First-principles data

* PtPd8Zn2 in C2/m, (100) surface, 20.1 Å film: GGA-PBEsol calculated energy gap 0.0 eV
* Heusler AlCo2Ti: DFT-LDA electronic density of states near the Fermi level (within about 0.4 eV) 0.749 states/eV per atom, spin polarization near the Fermi level 15.42 %, largest atomic spin magnetic moment 0.361 μ_B; vs experimental value: ordered moment 0.35 μB (for Co)
* TiNi3Si4 in Pmc21, Sb substituting for Si (site 3 of 4), 6.25% Sb: HSE06 hybrid DFT electronic density of states near the Fermi level (within about 0.4 eV) 0.301 states/eV per atom
* Ag3Te in I4/mmm: r²SCAN+D4+SOC (remark: doubtful: it includes the strain energy of another functional's geometry) E_form 0.0 eV atom⁻¹